Calculated properties

At the r²SCAN level, Sn2C (P-3m1) shows a volume of 28.2 Å³ per atom.

At the r²SCAN+rVV10 level, ZnGa2SiS6 (P63/mcm) shows a volume of 19.2 Å³ per atom.

At the r²SCAN level, CuNiV2 (Pm) shows a volume of 12.1 Å³ per atom.

According to r²SCAN+U, Ni3TeO6 (R3) has a volume of 10.4 Å³ per atom. As measured, it has a volume of 10.37 Å³/atom (292 K, diffraction).

At the r²SCAN+rVV10 level, Ga2LaP3 (I-4m2) shows a volume of 24.7 Å³ per atom.

According to r²SCAN, ZnRhW2 (P4/nmm) has a volume of 14.8 Å³ per atom.

At the r²SCAN level, FeCoLi4S4 (I222) shows a volume of 16.2 Å³ per atom.

At the r²SCAN level, Ba2Ru2ZnSb4 (P4/nmm) shows a volume of 26.6 Å³ per atom.